Simulation summary

compound; symmetry; method; result; measured
indium nitride; -; BLYP; "lattice constant a 3.625 Å; lattice constant c 5.877 Å"; a = 3.533, c = 5.693 Å (300 K)
Na2In2SiS6; Cc; vdW-DF2; "lattice constant a 12.470 Å; lattice constant b 7.854 Å; lattice constant c 12.674 Å; cell angle β 109.10 degrees"; -
cesium manganese bromide; P6₃/mmc; HSE06+D3; "lattice constant a 7.556 Å; lattice constant c 6.392 Å"; a = 7.618 Å (CsNiCl3 type)
corundum-type Mg₄Nb₂O₉; -; B3LYP; "lattice constant a 5.181 Å; lattice constant c 14.126 Å"; a = 5.161, c = 14.028 Å (diffraction)
CsErZnSe3; Cmcm; r2SCAN+D4; "lattice constant a 4.106 Å; lattice constant b 15.943 Å; lattice constant c 10.832 Å"; a = 4.117, b = 15.816, c = 10.857 Å (153 K, diffraction, on the paper's own axes)
A15 niobium-germanium; Pm-3n; HSE06+D3; lattice constant a 5.047 Å; a = 5.168 Å (cubic, X-ray diffraction)
Nb2CAs MAX phase; P63/mmc; AM05; "lattice constant a 3.290 Å; lattice constant c 11.910 Å"; a = 3.322, c = 11.911 Å (293 K, powder XRD)
strontium thiogallate; Fddd; r2SCAN; "lattice constant a 12.257 Å; lattice constant b 20.592 Å; lattice constant c 21.041 Å"; a = 12.222, b = 20.501, c = 20.843 Å (orthorhombic layered, single crystal, 293 K, Fddd setting, single-crystal XRD, on the paper's own axes)